HfZrFe7 [C2/m], 2 + 2 superlattice by PBEsol -> average DOS within approximately ±0.4 eV of the Fermi level 1.053 states/eV per atom, spin polarization near the Fermi level -20.37 %, maximum site-projected spin moment 2.127 μ_B
CsGdSe2 [#166] by r2SCAN (remark: doubtful: it includes the strain energy of another functional's geometry) -> formation energy per atom -1.98 eV atom⁻¹
MgPb2SnSe4 [#12] by MACE-MPA-0 (machine-learned potential) -> cell volume per atom 27.3 A^3/atom
MnFeAl4 [#123] by r2SCAN+SOC -> computed bandgap 0.00 eV
CdSiO3 [#221] by MACE-MPA-0 (machine-learned potential) -> cell volume per atom 9.4 A^3/atom; vs experiment: CdSiO3 (P21/c): volume = 12.62 Å³/atom (293 K, diffraction)
M'-type GdTaO4 by PBEsol+SOC -> total magnetic moment per atom 1.16 μ_B/atom; vs experiment: GdTaO4 (C2/c): saturation moment per atom = 1.147 μB (powder, saturating magnetisation at 2 K and 9 T)
MgMnMo2O8 [#2], 2/2 superlattice by PBEsol (remark: not the ground state) -> total magnetic moment per atom 0.42 μ_B/atom
BaAg2Pd [Cmcm] by r2SCAN -> cell volume per atom 24.9 A^3/atom